Simulation summary

1. ordered W0.25Mo0.75Si2 (C2/m, no. 12): GGA-PBEsol enthalpy of formation -0.6 eV/atom
2. schiavinatoite (BNbO4), +3% shear strain between [110] and [001]: PET-MAD-S 1.6 (machine-learned potential) strain energy Es 3.784 meV atom⁻¹, shear stress τ 4.553 GPa
3. BiZrBaNaO6 (P4/nmm, no. 129), -1.5% uniaxial strain along [110], other dimensions held: GGA-PBE strain energy Es 3.175 meV atom⁻¹, uniaxial stress σ (positive in tension) -4.307 GPa
4. Ag5Eu (P6/mmm, no. 191): GGA-PBE (remark: doubtful) DOS near EF (about ±0.2 eV) 0.882 states/eV per atom, DOS spin polarization near EF 55.09 %
5. NaCl-type KBr: GGA-PBEsol theoretical band gap Eg 4.4 eV [experimental value: band gap = 7.4 eV]
6. ordered BeSe0.75S0.25 (P-43m, no. 215), -2% biaxial strain in the (111) plane: GFN1-xTB (tight binding) (remark: without LO-TO splitting) highest-frequency Γ mode without LO–TO splitting 664 cm⁻¹
7. AsB3O6 (C2, no. 5), +2% uniaxial strain along [001]: GLLB-SC theoretical band gap Eg 7.1 eV
8. NbOSe, sheet: DFT-LDA (remark: doubtful) work function 5.7 eV